Computed values

[PET-MAD-S 1.6 (machine-learned potential)] In₆Se₇ (P2₁/m, monoclinic), at 3 GPa: volume = 25 Å³ per atom; vs expt.: In6Se7 (P21) at ambient pressure: volume = 25.55 Å³/atom (diffraction)
[DFT-LDA] tetragonal zirconium oxysulfide (P4/nmm, tetragonal), +2% biaxial strain in the (001) plane: volume = 13 Å³ per atom; vs expt.: unstrained ZrOS (P213): volume = 15.40 Å³/atom (diffraction)
[DFT (PBEsol)] MgAu₂SnSe₄ (C2/m, monoclinic): volume = 23 Å³ per atom
[DFT (PBEsol)] Cu3Au-type MnPt₃: volume = 14 Å³ per atom; vs expt.: volume = 14.80 Å³/atom (diffraction)
[PET-OMAD-S (machine-learned potential)] ordered Al₀.₇₅Ga₀.₂₅P₀.₅As₀.₅ (Fmm2, orthorhombic): volume = 22 Å³ per atom
[DFT (PBEsol)] 2H-CuAlO2 (P63/mmc): volume = 10 Å³ per atom; vs expt.: volume = 9.99 Å³/atom (diffraction)
[MACE-MPA-0 (machine-learned potential)] CaLaAl₂O₆ (Fm3̄m, cubic): volume = 11 Å³ per atom
[MACE-MPA-0 (machine-learned potential)] ordered Sr₀.₅Ca₀.₅PbO₃ (P4/mmm, tetragonal): volume = 15 Å³ per atom
[MACE-MPA-0 (machine-learned potential)] ScBiAl₂O₆ (P3̄m1, trigonal): volume = 12 Å³ per atom
[DFT (PBE)] Na₃ClI₂ (P3̄m1, trigonal): volume = 31 Å³ per atom
[DFT (PBEsol)] CdSnSeTe (P3m1): volume = 32 Å³ per atom
[PET-MAD-S 1.6 (machine-learned potential)] Mg₄V₂O₉ (P3̄c1, trigonal): volume = 10 Å³ per atom
[PET-OMat-S (machine-learned potential)] Ge₂N₂O (Cmc2₁, orthorhombic): volume = 14 Å³ per atom; vs expt.: volume = 13.68 Å³/atom (diffraction)
[r2SCAN+D3(BJ)] LiBGeO₄ (I4̄, tetragonal), +1.2% biaxial strain in the (001) plane: volume = 10 Å³ per atom; vs expt.: unstrained LiBGeO4 (I-4): volume = 9.99 Å³/atom (diffraction)
[r2SCAN meta-GGA] LaBi₃O₈ (Cm, monoclinic): volume = 15 Å³ per atom
[PET-OMat-S+D3(BJ) (machine-learned potential)] InSbSTe₂ (R3m, rhombohedral): volume = 28 Å³ per atom